Within DFT-PBEsol, TiGeTe4 (space group P21212) is found to have an atomic volume of 27.3 Å3/atom.

germanium diselenide (space group P6$_3$mc, hexagonal) (-1.5% biaxial strain in the (0001) plane) was studied in DFT (LDA) (remark: doubtful: it relaxed to a cell whose proportions differ from the given one's by over 8%), where its atomic volume equals 20.9 Å3/atom.

Within optB86b-vdW, K2PdH2 (space group I4/mmm) is found to have an atomic volume of 20.2 Å3/atom.

SnMgBeSiP$_4$ (space group I$\bar{4}$, tetragonal) was studied in DFT-r2SCAN, where its atomic volume equals 20.5 Å3/atom.

D022 tantalum trialuminide (space group I4/mmm, tetragonal) (-1% biaxial strain in the (001) plane) was studied in MACE-MPA-0 (machine-learned potential), where its atomic volume equals 15.0 Å3/atom. As measured, unstrained TaAl3 (I4/mmm) has a volume of 15.75 Å³/atom (293 K, diffraction).

Within BEEF-vdW, NbV5 (space group P-3m1) is found to have an atomic volume of 14.3 Å3/atom.

Al$_3$Ga$_2$Se$_8$ (space group C2/m, monoclinic) was studied in DFT (LDA), where its atomic volume equals 21.4 Å3/atom.

Within DFT-PBEsol, TiCu4Al (space group Cmmm) is found to have an atomic volume of 12.5 Å3/atom.